{"compound": "ordered Si0.5Ge0.5", "space_group": "No. 156", "method": "WC", "volume [Å³ per atom]": 21.3}
{"compound": "Hf2ZrTaO8", "space_group": "No. 25", "system": "under biaxial strain of +1% in the (001) plane, other dimensions fixed", "method": "PBEsol", "remark": "doubtful", "density of states within about 0.4 eV of the Fermi level [states/eV per atom]": 0.290}
{"compound": "TiMoS5", "space_group": "No. 31", "system": "external pressure of 1 GPa", "method": "PBEsol", "remark": "doubtful: the cell's symmetry or starting geometry may have kept it from a lower structure", "volume [Å³ per atom]": 22.2}
{"compound": "cubic indium mononitride", "method": "rev-vdW-DF2", "shear modulus (Hill average) [GPa]": 51.65, "Young's modulus (Hill average) [GPa]": 136.0, "energy relative to the wurtzite structure [meV/atom]": 7.40, "Poisson's ratio (Hill average)": 0.316, "Vickers hardness (empirical estimate) [GPa]": 7.799, "longitudinal speed of sound in a polycrystal [km/s]": 5.392, "experiment": "InN (wurtzite, P63mc): Knoop hardness 1140 kgf/mm²"}
{"compound": "MgZnO2", "space_group": "P4/mmm", "system": "-3% biaxial strain in the (001) plane", "method": "PBEsol", "energy relative to the unstrained cell [meV/atom]": 18.33, "mean in-plane stress, positive in tension [GPa]": -10.84}
{"compound": "barium monosilicide", "space_group": "No. 63", "method": "PBEsol", "lattice constant a [Å]": 4.980, "lattice constant b [Å]": 11.96, "lattice constant c [Å]": 4.089, "density [g/cm³]": 4.509, "mean distance to the nearest neighbour [Å]": 2.921, "shortest distance from Ba to its first shell of neighbours [Å]": 3.372, "experiment": "a = 5.028, b = 11.929, c = 4.131 Å (diffraction, on the paper's own axes), density 4.433 g/cm³ (X-ray)"}
{"compound": "Cd3Hg3S5Se", "space_group": "No. 156", "system": "-3% isotropic strain within the (0001) plane", "method": "PET-OMAD-S (machine-learned potential)", "energy relative to the unstrained cell [meV/atom]": 13.08, "mean in-plane stress, positive in tension [GPa]": -2.736}
{"compound": "ordered Ge0.5Si0.5O2", "space_group": "No. 65", "system": "+1.5% isotropic strain within the (001) plane", "method": "PBE0@PBE", "theoretical band gap [eV]": 5.61}